First-principles data

## intermetallic ZrInGa₂ (space group #119)
DFT (r2SCAN) results
ΔE_f: -0.45 eV per atom

## BaMgSbH (space group #156)
DFT (r2SCAN) results
orientationally averaged effective hole mass (harmonic average): 0.575 m0

## ruthenium germanide Ru₅Ge (space group #10), under uniaxial strain of +2% in the [010] direction
DFT (LDA) results
DOS near E_F (about ±0.2 eV): 1.077 states/eV per atom

## intermetallic Ag₂InGa (space group #123)
DFT (LDA) results
ΔE_f: 0.02 eV per atom

## yttrium gold silicide YAuSi (space group #189)
OFR2 results
volume: 19.2 Å³ per atom
lab value: YAuSi (P63mc): volume = 20.03 Å³/atom (diffraction)

## rhombohedral BaBiO3 (space group R-3), +2.25% biaxial strain in the (11-20) plane
hybrid DFT (HSE06) results
remark: doubtful: the cells may differ in a second way, such as a distortion that only some of them made, so their differences needn't come from the stated change
theoretical minimum direct band gap: 2.025 eV
strain-induced change in total energy: 5.926 meV per atom

## Th₂N₂Se (space group #164)
HISS+SOC results
theoretical bandgap energy: 2.73 eV

## Pb₃GeS₃Se (space group #47)
PET-OMAD-S (machine-learned potential) results
volume: 24.8 Å³ per atom

## TlFeB₂O₆ (space group #148)
DFT (r2SCAN) results
remark: not the ground state
orientationally averaged effective hole mass (harmonic average): 1.624 m0
maximum spin magnetic moment on a single atom: 4.117 Bohr magnetons

## MgAgAsO₄ (space group #63)
MACE-MPA-0+D3(BJ) (machine-learned potential) results
volume: 12.3 Å³ per atom

## Cu3Au-type MnNi₃, -0.8% (001) biaxial strain
DFT (LDA) results
total magnetic moment per atom: 1.06 Bohr magnetons per atom
lab value: unstrained MnNi3 (Cu3Au(L1_2) type, ordered, Pm-3m): saturation moment per atom = 1.1 μB (extrapolated to 0 K, highest reported value)

## Zr3Ti6CN2 (space group C2/m), +2.4% biaxial strain in the (001) plane
DFT (r2SCAN) results
lowest optical-branch frequency at the BZ center (negative for an imaginary mode): 114.2 1/cm

## intermetallic Sr₂Au (space group #140)
SCAN results
ΔE_f: -0.65 eV per atom

## intermetallic Sr₂Ir₃Cu (space group #166)
DFT (PBEsol) results
volume: 18.3 Å³ per atom

## Al3Ga5Si4O20 (space group P1)
DFT (PBEsol) results
remark: doubtful: the cell isn't fully relaxed
ΔE_f: -2.54 eV per atom

## PbSnSeTe (space group #160)
PBEsol+SOC results
volume: 29.6 Å³ per atom

## scandium aluminum nitride ScAl₂N₃ (space group #119), under uniaxial strain of -1.5% in the [100] direction
RS-DDH results
theoretical minimum direct band gap: 3.823 eV

## Fr₂Na₃Br₂Cl₃ (space group #8)
hybrid DFT (HSE06) results
remark: doubtful: it includes the strain energy of another functional's geometry
formation energy referenced to the C2/m phases of Fr₂Na₃Br₅ and Fr₂Na₃Cl₅: 2.353 meV per atom

## strontium tin oxide SrSnO₃ (space group #148)
r2SCAN+D3(BJ)-ATM results
theoretical bandgap energy: 3.58 eV
lab value: SrSnO3 (perovskite, Pnma): optical gap = 4.06 eV

## MgGe₂S₂Se (space group #139)
DFT (PBEsol) results
orientationally averaged effective hole mass (harmonic average): 0.086 m0
median optical excitation energy: 2.180 eV

## scandium titanium tantalum oxide ScTi₂TaO₈ (space group #119)
DFT (r2SCAN) results
m_e*: 1.05 m0

## PrCoSi (space group P4/nmm)
hybrid DFT (HSE06) results
theoretical bandgap energy: 0.00 eV

## beryllium cadmium oxide BeCdO₂ (space group #122)
SCAN+rVV10 results
theoretical bandgap energy: 1.86 eV

## θ-MnN (space group #139), +2.4% (001) biaxial strain
DFT (r2SCAN) results
DOS near E_F (about ±0.4 eV): 0.293 states/eV per atom
highest Gamma-point phonon wavenumber of the calculated cell: 578.5 1/cm
maximum spin magnetic moment on a single atom: 3.503 Bohr magnetons
strain-induced change in total energy: 12.70 meV per atom
⟨σ_∥⟩ (tension positive): 8.849 GPa
lab value: unstrained MnN (theta-MnN, tetragonally distorted NaCl type, I4/mmm): ordered moment = 3.3 μB (for Mn, 300 K, neutron powder diffraction)